First-principles data

compound, symmetry, case, method, remark, result, lab value
In4P2AsSb, "R3m, #160", -, DFT (PBE), -, incompressibility 49 GPa, -
rhombohedral LaGaO3, R-3c, -, DFT (PBE), -, mean atomic volume 12.2 Å³/atom, volume = 11.91 Å³/atom (diffraction)
W2S3Se, P3m1, "neutral O interstitial, 24-atom cell, from the pure elements", PBE+rVV10L, doubtful: it includes the strain energy of another functional's geometry, ΔE_f 0.79 eV, -
B1 cadmium sulphide, -, -, DFT (PBEsol), doubtful: the gap is so narrow that the bands may be crossed or inverted, calculated band-gap energy 0.09 eV, CdS (hexagonal (greenockite)): band gap = 2.42 eV (direct)
RbNaH2, P4/mmm, -, DFT (PBE), doubtful: the cell and its end members may not have kept one structure, "energy of mixing ΔE_mix (reference states: NaH and RbH, both in space group Fm-3m) 101.7 meV/atom", -
GaB3Sb4, "P-43m, #215", -, MACE-MPA-0 (machine-learned potential), -, E_form 0.33 eV atom⁻¹, -
Co-Ag-Al compound CoAgAl2, "P4mm, #99", "(1 1 0) facet, d_slab = 4.5 Å", DFT (PBEsol), -, WF 4.57 eV, -
gallium aluminum oxide (GaAlO3), "R-3, #148", "(10-11) facet, d_slab = 4.0 Å", SevenNet-l3i5 (machine-learned potential), -, surface energy σ 1.09 J/m2, -
GaAlP2, P-4m2, "neutral Al-on-Ga antisite, 32-atom cell, from the pure elements", PET-MAD-S 1.6 (machine-learned potential), -, ΔE_f -0.44 eV, -
SnSi5C6, "P3m1, #156", "neutral antisite Sn on the Si sublattice (site 1 of 5), 48-site supercell", DFT (PBEsol), -, average outward breathing displacement of the defect's nearest neighbours 0.174 Å; max. displacement of host atoms 0.228 Å, -
zinc-blende GeC, F-43m, -, GFN1-xTB (tight binding), -, incompressibility 159 GPa, -
Au4Ag, Immm, "(001) surface, 14.7 Å film", PBE+D3(BJ), -, N(E) within ~0.2 eV of E_F 0.283 states/eV per atom, -
Mo2WS3Se3, "Cm, #8", "2D sheet, 2-layer stack", rev-vdW-DF2, -, calculated min. direct gap 1.459 eV, -
Ga2In2SSe3, "Cm, #8", "2D sheet, 2-layer stack", DFT-LDA, doubtful, conduction band minimum below the vacuum level 4.55 eV, -
SnGeSe3S, "P1, #1", -, DFT (PBEsol), -, average distance from Se to its 2 nearest neighbors 2.461 Å, -
thorite (thorium silicate), -, "(1 1 0) facet, d_slab = 10.1 Å", HSE06 hybrid DFT, -, IP 8.08 eV, -
Bi4Sb4S6Te3Se3, "Pm, #6", -, PBE+D3(BJ), -, mean atomic volume 27.2 Å³/atom, -
aluminum phosphide, -, 2D sheet, DFT (PBEsol), -, mean 2D Young's modulus 56.56 N/m, -
otavite (CdCO3), R-3c, "Ga substituting for Cd, 25% Ga", r2SCAN meta-GGA, doubtful, total spin moment per cell 0.440 μ_B; largest local magnetic moment (spin contribution) 0.217 μ_B, -
InSbSeTe2, "R3m, #160", -, LAK, -, calculated min. direct gap 0.574 eV, -
La2Al2I, P63/mmc, "neutral I interstitial, 40-atom cell", r2SCAN+D3(BJ)-ATM, -, N(E) within ~0.4 eV of E_F 0.446 states/eV per atom, -
A15 trivanadium silicide, "Pm-3n, #223", "vanadium-site Mo, 1 in every 24 substituted", optB88-vdW, doubtful: it includes the strain energy of another functional's geometry, substitution energy E_sub -0.01 eV, -
thortveitite-type In2Ge2O7, C2/m, -, DFT (PBEsol), -, mean atomic volume 13.0 Å³/atom, "volume = 12.73 Å³/atom (300 K, diffraction)"
GaAlN2, Pmn21, "(100) surface, 9.4 Å film", PBE+D3, -, IP 5.78 eV, -